Computed values

the 9R-barium manganite (01-12) surface (terminated by half a layer of O over Ba, from the bulk band edges) was studied in HSE06, where its CBM depth below vacuum equals 2.21 eV.
The (110) surface of ZnScCrS4 (Imma) (ending in half a plane of Zn over S, from the bulk band edges) was studied in HSE06, where its CBM depth below vacuum equals 4.30 eV.
the C10H18N2O7 (010) surface (Pc) (terminated by half a layer of H over HO (out of CHO), H (out of CH), CH, CH (out of CH2), C (out of CH3), H, O, C (out of CON), ON (out of CON), 3 H (out of CH3), H (out of CH2), C (out of CH), C (out of CHO), H, half a layer of H and H, from the bulk band edges) was studied in HSE06, where its CBM depth below vacuum equals 0.90 eV.
The (210) surface of Ba2MnUO6 (Fm-3m) (ending in O (out of Ba2O2) over MnUO3 (out of MnUO4) and Ba2O2, from the bulk band edges) was studied in r2SCAN+U, where its CBM depth below vacuum equals 2.85 eV.
Within r²SCAN, the IrCa3SrO6 (110) surface (C2) (terminated by Sr over O, from the bulk band edges) is found to have a CBM depth below vacuum of 2.68 eV.
the Rb2C6O4Br2·2H2O (101) surface (P2_1/c) (terminated by Br over half a layer of H and O, from the bulk band edges) was studied in r2SCAN+rVV10, where its CBM depth below vacuum equals 3.54 eV.
Within r²SCAN, the (10-14) surface of SrZrN2 (R-3m) (ending in N over SrZr, from the bulk band edges) is found to have a CBM depth below vacuum of 2.34 eV.
Within r2SCAN+rVV10, a (100)-oriented surface of Bi2Se3 (bismuth(III) selenide) (P2_1/m) (terminated by Se over BiSe, from the bulk band edges) is found to have a CBM depth below vacuum of 4.52 eV.
the half-Heusler BiNiSc (100) surface (F-43m) (terminated by Ni over ScBi, from the bulk band edges) was studied in HSE06, where its CBM depth below vacuum equals 3.30 eV.
the Bi4O7 (100) surface (P-1) (terminated by half a layer of Bi2O2 over 3 O, from the bulk band edges) was studied in HSE06, where its CBM depth below vacuum equals 4.49 eV.
the Bi3AgO6 (10-1) surface (P2/m) (terminated by half a layer of Bi over 2 O, from the bulk band edges) was studied in r²SCAN, where its CBM depth below vacuum equals 4.70 eV.
The (331) surface of Rb2TiBr6 (Fm-3m) (ending in 2 Br (out of RbBr3) over RbBr (out of RbBr3) and Ti, from the bulk band edges) was studied in r2SCAN+rVV10, where its CBM depth below vacuum equals 4.92 eV.
The (01-1) surface of Sb8Se3S9 (P-1) (ending in 2 S over Se, from the bulk band edges) was studied in HSE06, where its CBM depth below vacuum equals 4.54 eV.
the VSnO4 (110) surface (Cmmm) (terminated by O over Sn, from the bulk band edges) was studied in r2SCAN+U, where its CBM depth below vacuum equals 6.39 eV.
the AlCd2AgSe4 (101) surface (I-42m) (terminated by half a layer of Ag over Se, from the bulk band edges) was studied in r2SCAN+rVV10, where its CBM depth below vacuum equals 4.64 eV.
Within r²SCAN, a (112)-oriented surface of LuTaO4 (lutetium tantalate) (I4_1/a) (terminated by O over 2 O, O and Lu2Ta2, from the bulk band edges) is found to have a CBM depth below vacuum of 2.42 eV.
Within HSE06, the Cd4Te2SeS (110) surface (I-42m) (terminated by Cd2SeS over Cd2Te2, from the bulk band edges) is found to have a CBM depth below vacuum of 4.45 eV.
the rock-salt calcium telluride (210) surface (Fm-3m) (terminated by CaTe over CaTe, from the bulk band edges) was studied in r2SCAN+rVV10, where its CBM depth below vacuum equals 2.92 eV. In experiments on CaTe (Fm-3m), the electron affinity is 3.53 eV (temperature dependence of conductivity and thermionic emission).
Within HSE06, the (211) surface of SrGeO3 (Pm-3m) (ending in half a plane of O over SrGeO, from the bulk band edges) is found to have a CBM depth below vacuum of 5.48 eV.
Within r2SCAN+U, the CoAgPO4 (001) surface (P-1) (terminated by O over P, from the bulk band edges) is found to have a CBM depth below vacuum of 4.21 eV.
the ordered Cd0.5Zn0.5Se (101) surface (I-42d) (terminated by half a layer of Se over Zn, from the bulk band edges) was studied in HSE06, where its CBM depth below vacuum equals 4.92 eV.
the TiRu2Si (100) surface (Fm-3m) (terminated by half a layer of Ru over TiSi, from the bulk band edges) was studied in r²SCAN, where its CBM depth below vacuum equals 3.17 eV.
Within HSE06, the (01-15) surface of Zr2Ru3Sb2 (R3m) (ending in Sb over Ru, from the bulk band edges) is found to have a CBM depth below vacuum of 2.88 eV.
the CuTi2O10P2 (100) surface (P2_1/c) (terminated by half a layer of Cu over O, from the bulk band edges) was studied in HSE06, where its CBM depth below vacuum equals 5.25 eV.